{"formula": "TiSi2C3", "sg": "Imm2, no. 44", "xc": "hybrid DFT (HSE06)", "remark": "doubtful", "hole mass (harmonic mean over directions) [m_e]": 0.873}
{"formula": "InAlBP3", "sg": "Pmn21, no. 31", "xc": "DFT-PBEsol", "remark": "without LO-TO splitting", "highest zone-center phonon [cm⁻¹]": 671}
{"formula": "Hg2SbPO4I2", "sg": "Pm, no. 6", "xc": "HSE06+D3", "volume [Å³ per atom]": 22.4}
{"formula": "SnSi5", "sg": "I-4m2", "xc": "DFT (r2SCAN)", "density [g/cm³]": 3.216, "mean distance to the nearest neighbour [Å]": 2.410, "lattice constant a [Å]": 3.972, "lattice constant c [Å]": 16.96, "mean distance from the Sn site to its 4 nearest neighbours [Å]": 2.550}
{"formula": "ZrInSn2", "sg": "P4/mmm, no. 123", "xc": "DFT (LDA)", "volume [Å³ per atom]": 22.2}
{"formula": "MnPt5", "sg": "Cmmm, no. 65", "xc": "AM05", "magnetic moment [μB per atom]": 0.75}
{"formula": "ScHfIrPd", "sg": "F-43m, no. 216", "xc": "mBEEF", "formation energy [eV per atom]": -0.97}
{"formula": "RbNiSbF6", "sg": "P3, no. 143", "xc": "DFT (r2SCAN)", "volume [Å³ per atom]": 17.0}
{"formula": "ZrMgSi", "sg": "P-6m2, no. 187", "xc": "AM05", "remark": "doubtful: it relaxed to a cell whose proportions differ from the given one's by over 8%", "density of states within about 0.2 eV of the Fermi level [states/eV per atom]": 0.363, "mean Fermi velocity [10⁵ m/s]": 6.143}
{"formula": "strontium stannate (SrSnO3)", "sg": "Imma, no. 74", "expt.": "SrSnO3 (Pnma): volume 13.07 Å³/atom (diffraction)", "xc": "PET-MAD-S 1.6 (machine-learned potential)", "volume [Å³ per atom]": 13.3}
{"formula": "ScRuNiSn", "sg": "F-43m, no. 216", "xc": "DFT-PBEsol", "volume [Å³ per atom]": 15.4}
{"formula": "SnPb3", "sg": "R3m, no. 160", "xc": "DFT (LDA)", "volume [Å³ per atom]": 38.9}